compound & space group & system & functional & remark & result & measured \\
\hline
MgB₂Se₄ & I4/m, no. 87 & - & LMBJ & - & computed smallest direct gap 2.245 eV & - \\
In₂LaPt & Cmcm, no. 63 & - & r²SCAN+SOC & doubtful: it includes the strain energy of another functional's geometry & formation energy per atom -0.9 eV/atom & - \\
AgF₂H & R-3m, no. 166 & - & r2SCAN meta-GGA & - & electron effective mass 0.56 m₀ & - \\
Ta₂Nb₇ & C2/m, no. 12 & at 2 GPa & DFT-LDA & - & computed bandgap energy 0.0 eV & - \\
ordered In₀.₅Ga₀.₅Bi & P-4m2, no. 115 & - & LAK & - & average volume per atom 38 A^3/atom & - \\
La2SbTe & Cmme & - & HSE06 hybrid DFT & - & computed bandgap energy 0.0 eV & - \\
TiMo₃ & Fm-3m, no. 225 & (111) biaxial strain, ε∥ = +3%, ε⊥ = 0 & GGA-PBEsol & - & density of states N(E) averaged over approximately EF ± 0.2 eV 0.843 states/eV per atom; average vF 5.376 10⁵ m/s; energy relative to the unstrained structure 39.44 meV atom⁻¹; average in-plane stress (σxx + σyy)/2 (tensile > 0) 13.38 GPa & - \\
Nb₂CoAl₄ & Cm, no. 8 & FM spin arrangement & HSEsol & - & total magnetic moment per atom 0.3 Bohr magnetons per atom & - \\
C₁₀H₂₄Cu₂N₄O₈ & P-1, no. 2 & at 8 GPa & r²SCAN+D3(BJ) & not the ground state; doubtful: two programs disagree under rVV10 & unit cell dimension b 7.864 Å & - \\
In₄Al₃As₄P₃ & R3m, no. 160 & - & GGA-PBEsol & - & average volume per atom 25 A^3/atom & - \\
MgZn₄Se₂Te₃ & R3m, no. 160 & under uniaxial strain of +2% in the [11-20] direction & HSE06 hybrid DFT & - & computed smallest direct gap 1.523 eV & - \\
B₂PAs & I-42d, no. 122 & under uniaxial strain of +0.8% in the [001] direction & r2SCAN meta-GGA & - & electron effective mass 0.29 m₀ & - \\
In₂SSe₂ & Cc, no. 9 & - & GGA-PBEsol & - & electron effective mass 0.13 m₀ & - \\
CoIr₂Pd₃ & R32, no. 155 & - & r2SCAN meta-GGA & doubtful: it includes the strain energy of another functional's geometry & formation energy per atom 0.2 eV/atom & - \\
MgAg2SnSe4 & I-42m & - & vdW-DF2 & - & average volume per atom 31 A^3/atom & - \\
Pb₅HgSe₆ & C2/m, no. 12 & under biaxial strain of -1.5% in the (001) plane & GGA-PBEsol & - & average volume per atom 27 A^3/atom & - \\
Rb₄IrS₄ & C2/m, no. 12 & lattice parameters set to Cs₄IrS₄ values & TASK & - & highest spin moment of any atom 1.614 Bohr magnetons & - \\
CuBr2 & I-42d & - & r2SCAN meta-GGA & - & average volume per atom 27 A^3/atom & CuBr2 (C2/m): volume = 25.58 Å³/atom (293 K, diffraction) \\
Mn2V2Se3S3 & Pm & - & HSE06 hybrid DFT & - & total magnetic moment per atom 1.2 Bohr magnetons per atom & - \\
Ta₇Pd₆ & R-3m, no. 166 & - & GGA-PBEsol & - & average volume per atom 16 A^3/atom & - \\
SrCaNI & P-6m2 & - & GGA-PBEsol & - & incompressibility 51 GPa & - \\
GeMg4O5 & I4/mmm & at 5 GPa & r2SCAN meta-GGA & - & volume change -3.030 % & - \\
WTi₂IrO₈ & Cmm2, no. 35 & - & GGA-PBEsol & - & average volume per atom 11 A^3/atom & - \\
HfTi₂PdNi₃P₄ & Pm, no. 6 & at 2 GPa & MS-B86bl & - & computed bandgap energy 0.0 eV & - \\